Lu4O11Ta2 in P2, no. 3 / DFT (PBE) / heat of formation: -3.2 eV/atom
PbCdInF7 in Cm / HSE06 hybrid DFT / computed min. direct gap: 6.18 eV / theoretical density: 5.85 g/cm^3
cubic perovskite cesium calcium fluoride / HSE06 hybrid DFT / computed band gap: 9.2 eV
CuNaNb2S4 in P3m1, no. 156 / r2SCAN meta-GGA / heat of formation: -1.2 eV/atom
BaCu2S2 in Pnma, no. 62 / HSEsol / heat of formation: -1.2 eV/atom
cuprous bromide (CuBr) in P4/nmm, no. 129 / r2SCAN meta-GGA / heat of formation: -0.3 eV/atom; vs measured: CuBr (sphalerite, F-43m): formation enthalpy = -104.6 kJ/mol
S3Zr2 in P6322, no. 182 / DFT (PBE) / maximum on-site magnetic moment: 0.20 μB / saturation magnetic polarisation Js: 0.06 T / abs((N_↑ − N_↓)/(N_↑ + N_↓)) at EF: 32 % / energy by which FM order is favored over the best competing order: 3 meV per magnetic atom
Co2Cs2O5 in R3m, no. 160 / r2SCAN+U / magnetic moment per atom: 0.0 μB/atom
Cu3Nb2Zr2 in P6/mmm, no. 191 / DFT (PBEsol) / theoretical density: 8.32 g/cm^3 / density of states at the Fermi level: 0.98 per eV per atom
Sr4SiI3Br in C2/m / HSE06 hybrid DFT / computed band gap: 0.8 eV
LaNO2Zr in Pnma, no. 62 / DFT (PBE) / computed band gap: 1.7 eV; vs measured: band gap = 2.8 eV
Cl6CoNiTl2 in P2/m, no. 10 / r2SCAN+U+rVV10 / magnetic moment per atom: 0.0 μB/atom